revPBE+D3(BJ) predicts that AlGa3As4 (Amm2, no. 38) has a mean atomic volume of 22.6 A^3/atom. PBEsol predicts that MnSiO3 (manganese metasilicate) (R-3, no. 148) has a mean atomic volume of 9.4 A^3/atom. As measured, MnSiO3 (P-1) has a volume of 11.50 Å³/atom (diffraction). PBE predicts that Ru5Rh (P-3m1) (+2.4% biaxial strain in the (0001) plane) has a mean atomic volume of 14.3 A^3/atom. revPBE predicts that B2 AlIr has a mean atomic volume of 13.8 A^3/atom. EAM (force field) gives Co2AgCu2 (R-3m) (+1.2% biaxial strain in the (0001) plane) a mean atomic volume of 13.1 A^3/atom. LDA predicts that AlGaAsSb (R3m, no. 160) has a mean atomic volume of 25.3 A^3/atom. PET-OMat-S (machine-learned potential) gives hexagonal GaInO3 (P6_3/mmc, no. 194) a mean atomic volume of 12.0 A^3/atom. As measured, it has a volume of 11.42 Å³/atom (diffraction). PBEsol predicts that BaSrW2O6 (Fm-3m) has a mean atomic volume of 12.8 A^3/atom. PBEsol gives La3Si7 (Cmmm) a mean atomic volume of 21.1 A^3/atom. SevenNet-0 (machine-learned potential) gives ZnMgO2 (R-3m, no. 166) a mean atomic volume of 9.9 A^3/atom. LDA gives Cd4Sn2Se3Te3 (P3m1, no. 156) a mean atomic volume of 32.5 A^3/atom. PBEsol gives In3GaAl2N6 (P3m1) (-2.4% biaxial strain in the (11-20) plane) a mean atomic volume of 12.7 A^3/atom.